First-principles data

In the lab, YBa2NbO6 (Fm-3m) shows a Young's modulus of 217 GPa (nanoindentation). Within GGA-PBEsol, YBa2NbO6 [P4/mmm] is found to have a Voigt–Reuss–Hill shear modulus of 77.97 GPa, a polycrystalline Young's modulus (Hill) of 197.0 GPa, a stiffness matrix element C11 of 283.6 GPa, a stiffness matrix element C12 of 75.18 GPa, a stiffness matrix element C13 of 63.05 GPa and a stiffness matrix element C33 of 278.7 GPa.

Within SevenNet-l3i5 (machine-learned potential), ScSbO4 [No. 82] is found to have a Voigt–Reuss–Hill shear modulus of 10.02 GPa, a polycrystalline Young's modulus (Hill) of 25.61 GPa, a stiffness matrix element C11 of 34.59 GPa, a stiffness matrix element C12 of 5.20 GPa, a stiffness matrix element C13 of 15.76 GPa and a stiffness matrix element C33 of 31.84 GPa.

YSc2Al3N6 [Cm] was studied in MACE-MPA-0 (machine-learned potential), where its Voigt–Reuss–Hill shear modulus equals 48.34 GPa, its polycrystalline Young's modulus (Hill) equals 131.5 GPa, its ν_VRH equals 0.360, its aggregate compressional wave velocity V_P equals 7.822 km/s, its transverse acoustic velocity v_T in polycrystalline form equals 3.660 km/s and its Debye temperature Θ_D from the average sound velocity equals 519.3 K.

CuGaO2 [P3m1] was studied in SevenNet-0 (machine-learned potential), where its Voigt–Reuss–Hill shear modulus equals 18.14 GPa, its polycrystalline Young's modulus (Hill) equals 51.63 GPa, its stiffness matrix element C11 equals 146.3 GPa, its stiffness matrix element C12 equals 106.8 GPa, its stiffness matrix element C13 equals 87.04 GPa and its stiffness matrix element C33 equals 150.3 GPa.

TaMo2ReS8 [No. 25] was studied in PET-MAD-S 1.6+D3(BJ) (machine-learned potential), where its Voigt–Reuss–Hill shear modulus equals 41.57 GPa, its polycrystalline Young's modulus (Hill) equals 100.6 GPa and its ν_VRH equals 0.210.

Within GGA-PBEsol, Sc5YN6 [No. 123] is found to have a Voigt–Reuss–Hill shear modulus of 153.4 GPa, a polycrystalline Young's modulus (Hill) of 366.6 GPa, a stiffness matrix element C11 of 404.5 GPa, a stiffness matrix element C12 of 94.43 GPa, a stiffness matrix element C13 of 99.71 GPa and a stiffness matrix element C33 of 405.9 GPa.

In experiments on Ge (Fd-3m), the shear modulus is 54.5 GPa (isotropic aggregate from single-crystal data), the Young's modulus is 130.3 GPa (cubic, 298 K), the C11 is 128.4 GPa (single crystal), the C12 is 47.9 GPa (diamond, single crystal), the C44 is 67.1 GPa (at room temperature, by ultrasonic waves, on a single crystal) and the Poisson's ratio is 0.278 (close to -s12/s11, cube-axis value). diamond-cubic Ge was studied in CHGNet 0.3.0 (machine-learned potential), where its Voigt–Reuss–Hill shear modulus equals 2.15 GPa, its polycrystalline Young's modulus (Hill) equals 6.38 GPa, its stiffness matrix element C11 equals 64.41 GPa, its stiffness matrix element C12 equals 55.78 GPa, its stiffness matrix element C44 equals 1.30 GPa and its ν_VRH equals 0.482.

Within MACE-MPA-0 (machine-learned potential), L12 TiZn3 is found to have a Voigt–Reuss–Hill shear modulus of 62.52 GPa, a polycrystalline Young's modulus (Hill) of 159.3 GPa, a stiffness matrix element C11 of 167.4 GPa, a stiffness matrix element C12 of 92.55 GPa, a stiffness matrix element C44 of 88.12 GPa and a ν_VRH of 0.274.

Ir3NiSi4 [Pm] was studied in SevenNet-0 (machine-learned potential), where its Voigt–Reuss–Hill shear modulus equals 43.40 GPa and its polycrystalline Young's modulus (Hill) equals 120.0 GPa.

ScYOsMg [No. 216] was studied in PET-MAD-S 1.6 (machine-learned potential), where its Voigt–Reuss–Hill shear modulus equals 31.73 GPa, its polycrystalline Young's modulus (Hill) equals 84.94 GPa, its stiffness matrix element C11 equals 145.3 GPa, its stiffness matrix element C12 equals 58.85 GPa, its stiffness matrix element C44 equals 25.74 GPa and its ν_VRH equals 0.339.

Experimentally, unstrained GaN (P63mc) has a shear modulus of 118 GPa, a Young's modulus of 294 GPa, a C11 of 390 GPa (single crystal, 300 K) and a C12 of 145 GPa (single crystal, 300 K). Experimentally, unstrained GaN (wurtzite, P63mc) has a C13 of 110 GPa (298 K). Within GGA-PBE, wurtzite GaN [No. 186] (on the lattice of AlN) is found to have a Voigt–Reuss–Hill shear modulus of 104.8 GPa, a polycrystalline Young's modulus (Hill) of 277.1 GPa, a stiffness matrix element C11 of 409.8 GPa, a stiffness matrix element C12 of 201.7 GPa and a stiffness matrix element C13 of 166.7 GPa.

CaRuO2S [P4/mmm] was studied in MACE-MPA-0 (machine-learned potential), where its Voigt–Reuss–Hill shear modulus equals 30.77 GPa, its polycrystalline Young's modulus (Hill) equals 82.20 GPa, its stiffness matrix element C11 equals 246.0 GPa, its stiffness matrix element C12 equals 154.7 GPa, its stiffness matrix element C13 equals 40.24 GPa and its stiffness matrix element C33 equals 55.03 GPa.

In experiments on Bi (A7, R-3m), the shear modulus is 12.75 GPa (298 K). In experiments on Bi (R-3m), the Young's modulus is 31.7 GPa (in tension). Bi [No. 225] was studied in PET-OMat-S (machine-learned potential), where its Voigt–Reuss–Hill shear modulus equals 10.71 GPa, its polycrystalline Young's modulus (Hill) equals 29.91 GPa, its stiffness matrix element C11 equals 56.48 GPa, its stiffness matrix element C12 equals 44.06 GPa and its stiffness matrix element C44 equals 15.42 GPa.

Within GGA-PBEsol, ZrSiN2O [Cc] is found to have a Voigt–Reuss–Hill shear modulus of 47.61 GPa, a polycrystalline Young's modulus (Hill) of 127.2 GPa, a ν_VRH of 0.336, an aggregate compressional wave velocity V_P of 7.385 km/s and a transverse acoustic velocity v_T in polycrystalline form of 3.667 km/s.

MoSn3S8 [No. 166] was studied in MACE-MPA-0 (machine-learned potential), where its Voigt–Reuss–Hill shear modulus equals 21.88 GPa, its polycrystalline Young's modulus (Hill) equals 54.04 GPa, its stiffness matrix element C11 equals 70.64 GPa, its stiffness matrix element C12 equals 20.43 GPa, its stiffness matrix element C13 equals 12.74 GPa and its stiffness matrix element C33 equals 72.68 GPa.

Within PET-OMat-S+D3(BJ) (machine-learned potential), HfPtS4 [No. 156] is found to have a Voigt–Reuss–Hill shear modulus of 27.54 GPa, a polycrystalline Young's modulus (Hill) of 68.55 GPa, a stiffness matrix element C11 of 156.2 GPa, a stiffness matrix element C12 of 42.93 GPa, a stiffness matrix element C13 of 13.91 GPa and a stiffness matrix element C33 of 41.10 GPa.